| crystal | symmetry | experiment | method | volume per atom [Å3/atom] |
|---|---|---|---|---|
| rhombohedral LaAlO3 | R-3c | volume = 11.05 Å³/atom (diffraction) | r2SCANh | 10.8 |